DFT results

rhombohedral strontium hafnate (R-3c), same cell size and shape as SrTiO3 by DD-RSH-CAM => calculated minimum direct energy gap 7.426 eV; vs measured: SrHfO3 (Pnma): band gap 6.1 eV (film, spectroscopic ellipsometry)
monoclinic Ag2Ga2SeSTe2 (C2), (001) biaxial strain, ε = +1% by rMGGAC => calculated minimum direct energy gap 1.672 eV
Sr2CdSb2 (Cmc21), +1% uniaxial strain along [001], other dimensions held by revM11 => calculated minimum direct energy gap 5.090 eV
BaTe (P63/mmc), at 1.5 GPa by r2SCAN+D4 => calculated minimum direct energy gap 2.083 eV
half-Heusler TiFeTe by r²SCAN => calculated minimum direct energy gap 1.741 eV
tetragonal La2O2ClI (P4mm) by HSE12s => calculated minimum direct energy gap 5.004 eV
rhombohedral Al2B5N6P (R3m) by HSE06 (remark: doubtful) => calculated minimum direct energy gap 2.139 eV
tetragonal MgCdSe2 (P4/mmm) by HSE06 => calculated minimum direct energy gap 1.431 eV
trigonal MgZnO2 (P3m1) by HSE06 => calculated minimum direct energy gap 3.520 eV; vs measured: MgZnO2 (alloy, P63mc): band gap 4.5 eV (film)
trigonal rubidium tellurite (P321), same cell size and shape as Cs2TeO3 by HSE06 => calculated minimum direct energy gap 4.879 eV
gamma-indium monoselenide, under 1.5 GPa by GW (G0W0@PBEsol) => calculated minimum direct energy gap 1.032 eV; vs measured: InSe (rhombohedral, R3m) at ambient pressure: smallest direct gap 1.35 eV
trigonal HgCd2Zn3Te6 (P3m1) by GW (G0W0@r2SCAN) => calculated minimum direct energy gap 1.213 eV